{"compound": "ordered GeS0.25Se0.75", "space_group": "Pmm2", "method": "rev-vdW-DF2", "heat of formation [eV atom⁻¹]": -0.2}
{"compound": "CoTlCrO4", "space_group": "Imma", "method": "PBE+U", "magnetic moment per atom [μ_B/atom]": 0.0}
{"compound": "zinc-blende ScN", "space_group": "F-43m", "method": "B3LYP", "theoretical band gap E_g [eV]": 4.0, "experiment": "ScN (rock salt, Fm-3m): band gap = 1.2 eV (ARPES)"}
{"compound": "Bi2Te3", "space_group": "R-3m", "system": "-0.8% biaxial strain in the (0001) plane", "method": "LDA", "theoretical band gap E_g [eV]": 0.2, "experiment": "unstrained Bi2Te3 (rhombohedral, R-3m): band gap = 0.14 eV (ceramic, 300 K, FTIR optical absorption)"}
{"compound": "GaAlSbBi", "space_group": "P3m1", "system": "+0.75% biaxial strain in the (0001) plane", "method": "PET-OMat-S (machine-learned potential)", "min. optical phonon freq. at Γ (imag. as negative) [1/cm]": 35.96}
{"compound": "Fe3CoB4", "space_group": "Pm", "system": "under uniaxial strain of +2% in the [001] direction", "method": "LDA", "magnetic moment per atom [μ_B/atom]": 0.4}
{"compound": "BaSrSnTiO6", "space_group": "Pmmm", "method": "MACE-MPA-0 (machine-learned potential)", "min. optical phonon freq. at Γ (imag. as negative) [1/cm]": -250.7}
{"compound": "RbLiMgF4", "space_group": "P4/mmm", "system": "under 4 GPa pressure", "method": "LDA", "volume [Å³/atom]": 13}